Compound, Space group, Method, Result, experiment
TcMnIr2, "Pmma, #51", DFT-PBEsol, mean atomic volume 13.3 A^3/atom, -
CrVTe2I, "Pnma, #62", DFT-HSE06, HSE06 band gap 0.64 eV, -
K3Au5, "P-6m2, #187", DFT-r2SCAN, crystal density 8.98 g/cm³; energy above the convex hull of competing phases 47 meV/atom; cohesive energy of the solid 2.77 eV atom⁻¹; DOS at the Fermi level 0.35 per eV per atom, -
MgSn(OH)6, "R3, #146", r2SCAN+U+rVV10, mean atomic volume 8.2 A^3/atom, -
tin monoxide, "P213, #198", DFT-PBE, mean atomic volume 19.0 A^3/atom, SnO (P4/nmm): volume 17.46 Å³/atom (diffraction)
VReB, "Cmcm, #63", DFT-r2SCAN, compression modulus 328 GPa, -
K2PtTe, "Cmcm, #63", r2SCAN+rVV10, ΔE_f -0.73 eV atom⁻¹, -
ScRh2P, "Pnma, #62", DFT-PBE, crystal density 7.76 g/cm³; energy above the convex hull of competing phases -28 meV/atom; cohesive energy of the solid 5.82 eV atom⁻¹; DOS at the Fermi level 0.61 per eV per atom, -